Computed values

Within DFT-HSE06, Sr2ZnHfS5 (Cmc21) is found to have a theoretical band gap of 1.92 eV.
Within r2SCAN+rVV10, CsTlCu2Se2 (Cmcm) is found to have a theoretical band gap of 1.16 eV.
Rb6LuS4 (P63mc) was studied in DFT-HSE06, where its theoretical band gap equals 0.00 eV.
Within DFT-r2SCAN, La4AcN5 (Immm) is found to have a theoretical band gap of 0.08 eV.
Within DFT-HSE06, Mg(VO)2(PO4)2 (C2/m) is found to have a theoretical band gap of 3.83 eV.
Within r2SCAN+rVV10, Cs4LaAc3S8 (R-3m) is found to have a theoretical band gap of 2.89 eV.
Within DFT-HSE06, C14H15NO7 (P21) is found to have a theoretical band gap of 3.67 eV.
RbCuTeBr6 (C2) was studied in DFT-HSE06, where its theoretical band gap equals 2.33 eV.
Within DFT-HSE06, Rb3La3PaSe8 (R-3m) is found to have a theoretical band gap of 2.07 eV.
NbS3 (P21/c) was studied in DFT-HSE06, where its theoretical band gap equals 1.10 eV. As measured, NbS3 (type II, P21/m) has a band gap of 0.38 eV (Peierls gap 2Δ of the charge-density-wave state).
Ca2AgSbSe4 (P2/m) was studied in DFT-HSE06, where its theoretical band gap equals 1.38 eV.
Within DFT-HSE06, TaTe2 (P63/mmc) is found to have a theoretical band gap of 0.00 eV. When TaTe2 (C2/m) is measured, the band gap is 0 eV (metallic, no gap).